PBEsol gives InGaZnO4 [R3m] (remark: doubtful) a mean electronic relative permittivity of 4.589 and a long-wavelength refractive index (mean over directions) of 2.142. As measured, InGaZnO4 (phase not stated) has an electronic permittivity of 3.6.
PBE+D3(BJ) gives trigonal In2S3 [P-3m1] (+2% (0001) biaxial strain) (remark: doubtful) a mean electronic relative permittivity of 8.170 and a long-wavelength refractive index (mean over directions) of 2.858. In experiments on In2S3 (β, I41/amd), the electronic permittivity is 6.5 (300 K, n-type). In experiments on In2S3 (γ, P-3m1), the refractive index is 2.84 (300 K, Sb-doped).
PBEsol predicts that InBN2 [Cm] (remark: doubtful) has a mean electronic relative permittivity of 7.829.
PBEsol gives anatase-type SnO2 a mean electronic relative permittivity of 4.400 and a long-wavelength refractive index (mean over directions) of 2.098. When SnO2 (P42/mnm) is measured, the electronic permittivity is 4.05 (average over crystal directions). When SnO2 (rutile, P42/mnm) is measured, the refractive index is 2 (approximate).